DFT results

According to MACE-MPA-0 (machine-learned potential), HgFeAl4Se8 in F-43m has a longitudinal acoustic velocity (polycrystalline average) of 4.234 km/s, a transverse elastic wave velocity in the polycrystal of 2.056 km/s and a θ<sub>D</sub> from the mean sound velocity of 243.3 K.
According to DFT-LDA, CsCl-type SnTe has a longitudinal acoustic velocity (polycrystalline average) of 3.096 km/s, a transverse elastic wave velocity in the polycrystal of 1.375 km/s and a θ<sub>D</sub> from the mean sound velocity of 152.8 K. Experimentally, SnTe (Fm-3m) has a longitudinal speed of sound of 3005 m/s and a transverse speed of sound of 1838 m/s. Experimentally, SnTe (phase not stated) has a Debye temperature of 132 K (85 to 250 K, from Mössbauer recoil-free fraction, Mössbauer effect).
According to GGA-PBE, NaCl-type SnSe has a longitudinal acoustic velocity (polycrystalline average) of 3.855 km/s, a transverse elastic wave velocity in the polycrystal of 2.226 km/s and a θ<sub>D</sub> from the mean sound velocity of 242.8 K. As measured, SnSe (Pnma) has a transverse speed of sound of 1250 m/s, or 1.25 km/s (ultrasonic pulse echo). As measured, SnSe (orthorhombic Pnma) has a Debye temperature of 206 K (single crystal, calorimetric, heat capacity). As measured, SnSe (α, Pnma) has a longitudinal speed of sound of 2717 m/s.
At the Stillinger-Weber (force field) level, ordered Cd<sub>0.75</sub>Hg<sub>0.25</sub>Se in P-43m, cubic shows a longitudinal acoustic velocity (polycrystalline average) of 3.760 km/s, a transverse elastic wave velocity in the polycrystal of 2.088 km/s and a θ<sub>D</sub> from the mean sound velocity of 228.6 K.
At the SevenNet-0 (machine-learned potential) level, L12 NbZn3 in Pm-3m shows a longitudinal acoustic velocity (polycrystalline average) of 4.770 km/s, a transverse elastic wave velocity in the polycrystal of 2.070 km/s and a θ<sub>D</sub> from the mean sound velocity of 279.9 K.
At the PET-MAD-S 1.6 (machine-learned potential) level, SnGeSi<sub>4</sub> in C222, orthorhombic shows a longitudinal acoustic velocity (polycrystalline average) of 6.015 km/s, a transverse elastic wave velocity in the polycrystal of 3.456 km/s and a θ<sub>D</sub> from the mean sound velocity of 403.0 K.
According to PET-OMat-S (machine-learned potential), Ta<sub>2</sub>WOs in Fm-3m, cubic has a longitudinal acoustic velocity (polycrystalline average) of 4.855 km/s, a transverse elastic wave velocity in the polycrystal of 2.617 km/s and a θ<sub>D</sub> from the mean sound velocity of 341.1 K.
At the CHGNet 0.3.0 (machine-learned potential) level, ScNiBi in F-43m, cubic (on the lattice of ScNiSb) shows a longitudinal acoustic velocity (polycrystalline average) of 3.875 km/s, a transverse elastic wave velocity in the polycrystal of 1.552 km/s and a θ<sub>D</sub> from the mean sound velocity of 195.5 K.
According to GGA-PBE, Sc3BSn in Pm-3m (on the lattice of Sc3BPb) has a longitudinal acoustic velocity (polycrystalline average) of 6.223 km/s, a transverse elastic wave velocity in the polycrystal of 3.934 km/s and a θ<sub>D</sub> from the mean sound velocity of 470.2 K.
According to MACE-MPA-0 (machine-learned potential), ZnO in R-3m, rhombohedral (on the lattice of NiO) has a longitudinal acoustic velocity (polycrystalline average) of 7.027 km/s, a transverse elastic wave velocity in the polycrystal of 3.392 km/s and a θ<sub>D</sub> from the mean sound velocity of 534.2 K. In the lab, unstrained ZnO (P63mc) shows a Debye temperature of 419 K (298 K, from elastic constants, sound velocities). In the lab, unstrained ZnO (hexagonal, point group 6mm, P63mc) shows a longitudinal speed of sound of 6400 m/s, or 6.4 km/s (single crystal, extensional mode). In the lab, unstrained ZnO (wurtzite, P63mc) shows a transverse speed of sound of 2.833 km/s (single crystal, 293 K, Hill average from single-crystal constants, ultrasonic pulse).
According to PET-OMat-S (machine-learned potential), EuZn3 in Fm-3m has a longitudinal acoustic velocity (polycrystalline average) of 2.849 km/s, a transverse elastic wave velocity in the polycrystal of 1.087 km/s and a θ<sub>D</sub> from the mean sound velocity of 136.1 K.
According to DFT-LDA, CoSi2 in I4/mmm has a longitudinal acoustic velocity (polycrystalline average) of 7.502 km/s, a transverse elastic wave velocity in the polycrystal of 3.911 km/s and a θ<sub>D</sub> from the mean sound velocity of 577.5 K. When CoSi2 (Fm-3m) is measured, the Debye temperature is 520 K (calorimetric, low-temperature specific heat).
According to PET-MAD-S 1.6 (machine-learned potential), B1 ScN has a longitudinal acoustic velocity (polycrystalline average) of 9.952 km/s, a transverse elastic wave velocity in the polycrystal of 6.273 km/s and a θ<sub>D</sub> from the mean sound velocity of 918.0 K. As measured, it has a Debye temperature of 721 K.
According to GGA-PBE, BAl<sub>2</sub>PAs<sub>2</sub> in Imm2, orthorhombic has a longitudinal acoustic velocity (polycrystalline average) of 6.675 km/s, a transverse elastic wave velocity in the polycrystal of 3.917 km/s and a θ<sub>D</sub> from the mean sound velocity of 483.3 K.
According to GGA-PBEsol, Lu4Sb3P in Pm-3m, No. 221 (remark: doubtful) has a longitudinal acoustic velocity (polycrystalline average) of 3.933 km/s, a transverse elastic wave velocity in the polycrystal of 2.329 km/s and a θ<sub>D</sub> from the mean sound velocity of 261.6 K.
According to GGA-PBEsol, β-HgS (on the lattice of CdS) (remark: doubtful) has a longitudinal acoustic velocity (polycrystalline average) of 3.331 km/s, a transverse elastic wave velocity in the polycrystal of 1.321 km/s and a θ<sub>D</sub> from the mean sound velocity of 152.8 K. Measurements on unstrained HgS (cinnabar, P3121) find a longitudinal speed of sound of 2.4 km/s and a transverse speed of sound of 1.27 km/s. Measurements on unstrained HgS (phase not stated) find a Debye temperature of 152 K (calorimetric, extrapolated to 0 K).
At the PET-OMat-S (machine-learned potential) level, L12 LaPb<sub>3</sub> shows a longitudinal acoustic velocity (polycrystalline average) of 2.581 km/s, a transverse elastic wave velocity in the polycrystal of 1.320 km/s and a θ<sub>D</sub> from the mean sound velocity of 140.2 K.
According to MACE-MPA-0+D3(BJ) (machine-learned potential), NaCaIn3P4 in P-43m has a longitudinal acoustic velocity (polycrystalline average) of 4.474 km/s, a transverse elastic wave velocity in the polycrystal of 2.039 km/s and a θ<sub>D</sub> from the mean sound velocity of 230.5 K.
According to PET-OMAD-S (machine-learned potential), L12 Mg<sub>3</sub>Sn has a longitudinal acoustic velocity (polycrystalline average) of 4.846 km/s, a transverse elastic wave velocity in the polycrystal of 2.675 km/s and a θ<sub>D</sub> from the mean sound velocity of 317.8 K.
At the r²SCAN level, L10 NiFe in P4/mmm, tetragonal shows a longitudinal acoustic velocity (polycrystalline average) of 6.002 km/s, a transverse elastic wave velocity in the polycrystal of 3.115 km/s and a θ<sub>D</sub> from the mean sound velocity of 464.7 K. In experiments on NiFe (alloy, Fm-3m), the Debye temperature is 419 K (from elastic constants, from low-temperature single-crystal elastic constants).
At the SevenNet-0 (machine-learned potential) level, fluorite-type PtAl<sub>2</sub> shows a longitudinal acoustic velocity (polycrystalline average) of 4.540 km/s, a transverse elastic wave velocity in the polycrystal of 1.880 km/s and a θ<sub>D</sub> from the mean sound velocity of 243.8 K.
At the MACE-MPA-0 (machine-learned potential) level, L12 ZrAl<sub>3</sub> in Pm-3m, cubic shows a longitudinal acoustic velocity (polycrystalline average) of 6.726 km/s, a transverse elastic wave velocity in the polycrystal of 3.845 km/s and a θ<sub>D</sub> from the mean sound velocity of 493.3 K. Measurements on ZrAl3 (I4/mmm) find a Debye temperature of 575 K (from elastic constants, from measured room-temperature elastic constants).
According to MACE-MPA-0 (machine-learned potential), InSb in F-43m (on the lattice of GaSb) has a longitudinal acoustic velocity (polycrystalline average) of 3.975 km/s, a transverse elastic wave velocity in the polycrystal of 1.227 km/s and a θ<sub>D</sub> from the mean sound velocity of 134.2 K. In the lab, unstrained InSb (F-43m) shows a longitudinal speed of sound of 3.7 km/s and a transverse speed of sound of 1.91 km/s (293 K). In the lab, unstrained InSb (zincblende, F-43m) shows a Debye temperature of 205 K (from elastic constants, referred to 0 K).
According to PW91, AuCu3-type ScIn<sub>3</sub> has a longitudinal acoustic velocity (polycrystalline average) of 3.478 km/s, a transverse elastic wave velocity in the polycrystal of 1.738 km/s and a θ<sub>D</sub> from the mean sound velocity of 202.9 K.
At the MACE-MPA-0 (machine-learned potential) level, beta-PbF<sub>2</sub> shows a longitudinal acoustic velocity (polycrystalline average) of 3.572 km/s, a transverse elastic wave velocity in the polycrystal of 1.808 km/s and a θ<sub>D</sub> from the mean sound velocity of 229.8 K. Experimentally, it has a longitudinal speed of sound of 3.431 km/s (fluorite, 300 K, Hill average of single-crystal elastic constants, ultrasonic pulse), a transverse speed of sound of 1.717 km/s (fluorite, 300 K, Hill average of single-crystal elastic constants, ultrasonic pulse) and a Debye temperature of 221.2 K (fluorite, 300 K, from elastic constants, from room-temperature elastic constants, Hill average, ultrasonic pulse).
According to MACE-MPA-0 (machine-learned potential), ordered SnSe<sub>0.75</sub>S<sub>0.25</sub> in Pm-3m, cubic has a longitudinal acoustic velocity (polycrystalline average) of 3.674 km/s, a transverse elastic wave velocity in the polycrystal of 1.876 km/s and a θ<sub>D</sub> from the mean sound velocity of 208.3 K.
At the MACE-MPA-0 (machine-learned potential) level, Ni<sub>2</sub>MgGe in Fm-3m, cubic shows a longitudinal acoustic velocity (polycrystalline average) of 4.915 km/s, a transverse elastic wave velocity in the polycrystal of 2.155 km/s and a θ<sub>D</sub> from the mean sound velocity of 307.9 K.
According to GGA-PBEsol, 2H-Si<sub>0.5</sub>Ge<sub>0.5</sub> has a longitudinal acoustic velocity (polycrystalline average) of 6.181 km/s, a transverse elastic wave velocity in the polycrystal of 3.627 km/s and a θ<sub>D</sub> from the mean sound velocity of 430.9 K.
According to SevenNet-l3i5 (machine-learned potential), VZn3 in Pm-3m has a longitudinal acoustic velocity (polycrystalline average) of 5.106 km/s, a transverse elastic wave velocity in the polycrystal of 2.459 km/s and a θ<sub>D</sub> from the mean sound velocity of 340.9 K.
According to MACE-MPA-0 (machine-learned potential), face-centered cubic Au has a longitudinal acoustic velocity (polycrystalline average) of 2.985 km/s, a transverse elastic wave velocity in the polycrystal of 1.038 km/s and a θ<sub>D</sub> from the mean sound velocity of 133.8 K. In the lab, Au (Fm-3m) shows a longitudinal speed of sound of 3240 m/s (293 K, hard drawn), a transverse speed of sound of 1.2 km/s (polycrystal, 295 K) and a Debye temperature of 175 K (resistivity, electrical conductivity).
According to GGA-PBEsol, MgGeN<sub>2</sub> in R-3m, rhombohedral has a longitudinal acoustic velocity (polycrystalline average) of 8.582 km/s, a transverse elastic wave velocity in the polycrystal of 5.284 km/s and a θ<sub>D</sub> from the mean sound velocity of 820.9 K.
At the PET-OMat-S (machine-learned potential) level, CdS in F-43m, cubic (on the lattice of CdSe) shows a longitudinal acoustic velocity (polycrystalline average) of 3.486 km/s, a transverse elastic wave velocity in the polycrystal of 2.062 km/s and a θ<sub>D</sub> from the mean sound velocity of 219.2 K. Experimentally, unstrained CdS (P63mc) has a longitudinal speed of sound of 4.25 km/s (single crystal, low temperature, resonant Brillouin scattering). Experimentally, unstrained CdS (hexagonal, point group 6mm, P63mc) has a transverse speed of sound of 1800 m/s (single crystal, shear mode). Experimentally, unstrained CdS (wurtzite, P63mc) has a Debye temperature of 220 K.